Computed values

DFT (LDA) predicts that Cd2Na2CTe (Pmm2) has a V/N of 23.3 Å^3/atom.
DFT-PBE predicts that the Ti-Mo-Ru compound TiMoRu2 (P4/mmm) has a density of states within about 0.2 eV of the Fermi energy of 0.750 states/eV per atom and an average Fermi velocity of 4.377 10⁵ m/s.
r²SCAN+rVV10 gives MoPBr (P-6m2) a density of states within about 0.2 eV of the Fermi energy of 0.902 states/eV per atom.
DFT-PBE gives ordered GeS0.5Se0.5 (Pmn21) a conduction-band effective mass of 0.27 m_e.
DFT-PBE gives ZnGeO3 (R3c) (on the lattice of ZnSnO3) a calculated band gap of 0.23 eV.
DFT-PBEsol gives the barium strontium titanium oxide BaSr2Ti3O9 (P4/mmm) (biaxially strained by +1.6% in the (001) plane) a V/N of 12.3 Å^3/atom.
WC predicts that the indium aluminum oxide InAlO3 (R-3) has a heat of formation of -2.43 eV/atom.
DFT-PBE gives the niobium titanium oxide NbTi3O8 (Immm) (biaxially strained by -1% in the (001) plane) (remark: doubtful: the average over energy may be far from the value at the Fermi level itself, and can even change the other way) a density of states within about 0.4 eV of the Fermi energy of 0.346 states/eV per atom.
MACE-MPA-0 (machine-learned potential) gives a sheet of WZrTiS6 a heat of formation of -1.10 eV/atom.
DFT-PBE gives hcp Fe (P63/mmc) (remark: doubtful) a density of states within about 0.2 eV of the Fermi energy of 1.277 states/eV per atom, an average Fermi velocity of 3.592 10⁵ m/s, a polycrystalline shear modulus in the Voigt-Reuss-Hill approximation of 182.1 GPa, a Hill-averaged Young's modulus of 451.9 GPa, a c11 of 536.5 GPa and a c12 of 175.6 GPa. In experiments on Fe (Im-3m), the shear modulus is 82 GPa (polycrystal, electrolytic). In experiments on Fe (α, bcc, Im-3m), the Young's modulus is 207 GPa (298 K).
HSE06@PBE gives InS (P63/mmc) (on the lattice of InSe) a calculated minimum vertical band gap of 1.102 eV. In experiments on unstrained InS (Pnnm), the smallest direct gap is 2.45 eV (single crystal, 290 K, electroreflectance).
PET-MAD-S 1.6 (machine-learned potential) predicts that Ba2TiO4 (I4/mmm) has a V/N of 15.3 Å^3/atom. As measured, Ba2TiO4 (P21/c) has a volume of 17.61 Å³/atom (diffraction).
PBE0 gives cubic BaZrO3 (Pm-3m) (+1.5% biaxial strain in the (001) plane, other dimensions held) a calculated band gap of 5.29 eV. In the lab, unstrained BaZrO3 (perovskite, Pm-3m) shows a band gap of 5.0 eV (powder, optical spectroscopy).
PET-OMat-S (machine-learned potential) predicts that ordered Ga1.5Al0.5O3 (R3) has a V/N of 9.7 Å^3/atom.
CHGNet 0.3.0 (machine-learned potential) gives B2 PtAl (Pm-3m) a c11 of 168.1 GPa, a c12 of 187.4 GPa and a c44 of 45.88 GPa.
rev-vdW-DF2 predicts that PtGeSb2Te5 (P3m1) (biaxially strained by +1.5% in the (0001) plane) has an a-axis length of 4.223 Å, a c-axis length of 16.53 Å, a volumetric mass density of 7.473 g/cm³, a mean nearest-neighbour distance of 2.923 Å, a min. Pt–1NN distance of 2.786 Å and a distance from platinum to the furthest atom in its first coordination sphere of 2.797 Å.